Simulation summary

formula	symmetry	functional	result	measured
9R Cu	-	GFN1-xTB (tight binding)	mean atomic volume 14.0 Å3/atom	Cu (Fm-3m): volume = 11.81 Å³/atom (diffraction)
In3Ni2Zr	P6/mmm	HSE06	DOS near E_F (about ±0.2 eV) 0.319 states/eV per atom	-